DFT results

Formula; Space group; System; Functional; Remark; Result; expt.
gamma-TiCu; P4/nmm, #129; -; LDA; -; "electronic DOS in a window of about ±0.2 eV centered on the Fermi energy 0.578 states/eV per atom; average v_F 4.133 10⁵ m/s"; -
GeSi2N4; P2_1/m, #11; (010)-oriented surface, t_film = 7.4 Å; HSE06; -; EA 4.35 eV; -
RuNiSi; Pm, #6; -; PBEsol; -; "a 5.013 Å; unit-cell parameter b 3.872 Å; lattice parameter c 7.306 Å"; -
monoclinic GeP; -; -; r2SCAN+D3(BJ); -; cell volume per atom 21.0 Å^3/atom; volume 20.75 Å³/atom (90 K, diffraction)
ordered Zr0.5Ti0.5SnS4; -; free-standing 2D crystal; r2SCAN; -; enthalpy of mixing from the two-dimensional end members ZrSnS4 and TiSnS4 of the same structure type 3.758 meV atom⁻¹; -
In2GeSiO7; Cm, #8; -; MACE-MPA-0 (machine-learned potential); -; cell volume per atom 12.9 Å^3/atom; -
W5Au3; Im-3m; -; PBE; doubtful: the cell is unstable against strain in DFT; "stiffness matrix element C11 178.9 GPa; stiffness matrix element C12 285.8 GPa; stiffness matrix element C44 161.6 GPa"; -
HfTe5; -; S substituting for Te (next to 2 Hf and 1 Te) in a sheet, 10% S; PBE; doubtful: the k-mesh, or the interpolation on it, may be too coarse; WF 4.43 eV; -
AlBSb2; R3m, #160; (11-20)-oriented surface, t_film = 6.0 Å; WC; -; WF 4.03 eV; -
SrCa4La3; Im-3m; -; PBE; -; cell volume per atom 40.3 Å^3/atom; -
Ba2CuWO6; I4/m, #87; -; PBE; -; cell volume per atom 13.9 Å^3/atom; volume 13.37 Å³/atom (diffraction)
ordered Al0.75In0.25P0.25As0.75; Pmm2, #25; -; PBEsol; -; ΔE_f -0.41 eV/atom; -
NiGe; -; slab model of the (010) surface, approximately 10 Å thick; PBE; -; electronic DOS in a window of about ±0.2 eV centered on the Fermi energy 0.414 states/eV per atom; -
ordered LiTa0.5Nb0.5O3; R-3, #148; -; HSE06@PBE; doubtful: the cell's symmetry or starting geometry may have kept it from a lower structure; calculated bandgap 4.73 eV; -
Ag3Sn; Pmmn, #59; (100)-oriented surface, t_film = 4.7 Å; LDA; -; electronic DOS in a window of about ±0.2 eV centered on the Fermi energy 0.495 states/eV per atom; -
rhombohedral BiFeO3; R3c, #161; point defect Cd_Bi, 1 out of 6; revPBE; -; "calculated widest band gap in the vicinity of the Fermi level 0.765 eV; calculated HOMO-LUMO energy gap ΔE_HL 0.000 eV"; -